DFT results

PBEsol+SOC gives FeCo4Cu3 in Pmmm a computed energy band gap of 0.00 eV.
PBEsol predicts that Bi in P63/mmc has a computed energy band gap of 0.00 eV. Experimentally, Bi (phase not stated) has a band gap of 0.8 eV (monolayer, planar honeycomb bonded to SiC(0001), topologically nontrivial gap).
HSE06 gives CsTlTcFCl5 in P42mc (remark: doubtful: the run may have ended in a false, metastable or unconverged electronic or spin state) a computed energy band gap of 0.00 eV.
LDA gives HgCdSeTe in P-4m2 (Pmm2 order with 33% unlike pairs) a computed energy band gap of 0.00 eV.
r2SCAN gives IrMn7 in Fm-3m (+1% uniaxial strain along [001]) a computed energy band gap of 0.00 eV.
GW (G₀W₀@r²SCAN) gives Ca2HfTiO6 in I4/m (at 3 GPa) a computed energy band gap of 4.96 eV.
OFR2 gives Zr3Ti3C2N4 in Pmm2 (+1.2% uniaxial strain along [010]) a computed energy band gap of 0.00 eV.
rVV10 gives C7H5IO2 in P21 (at 4.5 GPa) a computed energy band gap of 1.59 eV.
HSE06 predicts that LiTlO in Pmmn has a computed energy band gap of 1.29 eV.
optB86b-vdW predicts that SnBiSbTe4 in P21/m (on the lattice of GeBiSbTe4) has a computed energy band gap of 0.27 eV.
rVV10 predicts that AlGaSe2 in Cm has a computed energy band gap of 0.87 eV.
HSE06 predicts that SrHOCl in C2/m has a computed energy band gap of 6.42 eV.
GLLB-SC gives orthorhombic ZnGeN2 a computed energy band gap of 3.06 eV. As measured, ZnGeN2 (Pna21) has a band gap of 3.4 eV (beta-NaFeO2-type orthorhombic, powder, UV-vis diffuse reflectance).
PBEsol gives HoIn2O4Cl in P4/mmm (on the lattice of HoBi2O4Cl) a computed energy band gap of 0.00 eV.
r2SCAN gives Mo4Ir2PtAg in Pmm2 (+0.75% biaxial strain in the (001) plane) a computed energy band gap of 0.00 eV.
HSEsol predicts that MgCd2ZnS4 in P-42m has a computed energy band gap of 2.79 eV.
HISS gives Zr5SSe9 in P3m1 a computed energy band gap of 1.30 eV.
PBEsol predicts that ZrIrCo4 in F-43m has a computed energy band gap of 0.00 eV.
sX-LDA predicts that Ag4SnSiS2Te4 in Cm has a computed energy band gap of 0.55 eV.
LDA predicts that antiperovskite Ca3SnO (-0.75% uniaxial strain along [111]) (remark: doubtful) has a computed energy band gap of 0.00 eV.
LDA gives CoNiPd2 in P-6m2 a computed energy band gap of 0.00 eV.
optPBE-vdW gives La2NP in P4/nmm a computed energy band gap of 0.00 eV.
HISS predicts that RhCoNi2Cu2 in Cm has a computed energy band gap of 0.00 eV.
HISS+SOC predicts that AgInAl5 in P4/mmm (on the lattice of AgInGa5) has a computed energy band gap of 0.00 eV.
B1WC gives TeSeO4 in C2 a computed energy band gap of 3.13 eV.
HSE12 gives Hf2PtSe4Te2 in Cm a computed energy band gap of 1.01 eV.
HSE06 gives TlInP2S6 in P21 a computed energy band gap of 2.77 eV.
r²SCAN+D3(BJ) predicts that MgGeN2 in R-3m has a computed energy band gap of 3.15 eV. When MgGeN2 (Pna21) is measured, the band gap is 4.28 eV (film, optical transmittance).
r2SCAN gives WMnFeGa in P4222 (at 15 GPa) a computed energy band gap of 0.00 eV.
r2SCAN predicts that Co2Pd2Ni3 in Cm (+1.5% shear strain between [010] and [100]) has a computed energy band gap of 0.00 eV.
HSE06 gives MgZn3Hg2Te6 in C2 a computed energy band gap of 1.48 eV.
PBEsol gives Ga2SeTe2 in Imm2 (+1.5% uniaxial strain along [100]) a computed energy band gap of 0.93 eV. When unstrained Ga2SeTe2 (defect zincblende with ordered vacancy planes, F-43m) is measured, the band gap is 1.22 eV (optical transmission and reflectance).